Task: estimate the MS1 result for La$_{6}$WO$_{12}$ in R$\bar{3}$, no. 148.
Answer: calculated minimum direct band gap 3.662 eV

Q: What does GLLB-SC give for B3N2P in Imm2?
A: The calculated minimum direct band gap is 1.271 eV.

Task: estimate the Hartree-Fock result for zinc-blende ZnS in F$\bar{4}$3m, no. 216 (under uniaxial strain of +1% in the [110] direction).
Answer: calculated minimum direct band gap 10.23 eV
Measurements on unstrained ZnS (sphalerite, F-43m) find a band gap of 3.6 eV.

Task: estimate the optB88-vdW result for TiZrHfS6 in P312.
Answer: calculated minimum direct band gap 0.962 eV

Task: estimate the MN15 result for LaAuSe$_{2}$ in Pnnm, no. 58 (ε$_{biax}$ = -4.5% in the (010) plane, all other strains zero).
Answer: calculated minimum direct band gap 3.405 eV

Task: estimate the WC result for GaBr$_{2}$I in P6$_{3}$/mmc, no. 194.
Answer: calculated minimum direct band gap 1.205 eV

Q: What does DFT (r2SCAN) give for BaSr$_{2}$CaSe$_{4}$ in P2/m, no. 10 (uniaxial [100] strain of -3%, laterally clamped)?
A: The calculated minimum direct band gap is 2.378 eV.

Q: What does DFT (LDA) give for delafossite AgAlO$_{2}$ in R$\bar{3}$m, no. 166?
A: The calculated minimum direct band gap is 2.788 eV.

Task: estimate the M05 result for Mg$_{2}$GaPN$_{4}$ in Pmn2$_{1}$, no. 31 (ε$_{biax}$ = -1.6% in the (001) plane).
Answer: calculated minimum direct band gap 5.482 eV

Task: estimate the hybrid DFT (HSE06) result for RbK2TlBr4 in P2/m (+1.2% biaxial strain in the (001) plane).
Answer: calculated minimum direct band gap 4.715 eV

Task: estimate the DFT (r2SCAN) result for In$_{4}$PAsSb$_{2}$ in I$\bar{4}$, no. 82.
Answer: calculated minimum direct band gap 0.204 eV

Q: What does DD-r2SCANH give for r-BN in R3m, no. 160 (at p = 1.5 GPa)?
A: The calculated minimum direct band gap is 7.194 eV.
As measured, BN (hexagonal layered, P63/mmc) has a smallest direct gap of 6.36 eV (film, 300 K, photocurrent excitation spectroscopy).